Simulation summary

Q: What does PBE give for SnSiO4 in C2?
A: The me* is 0.63 m_0.

Task: estimate the PBE result for LuN in Fm-3m.
Answer: lattice parameter a 4.734 Å, theoretical density 11.83 g cm⁻³, mean nearest-neighbour distance 2.367 Å and mean interatomic distance between lutetium and its 6 nearest neighbouring atoms 2.367 Å
When it is measured, a = 4.76 Å (powder) and the density is 11.6 g/cm³.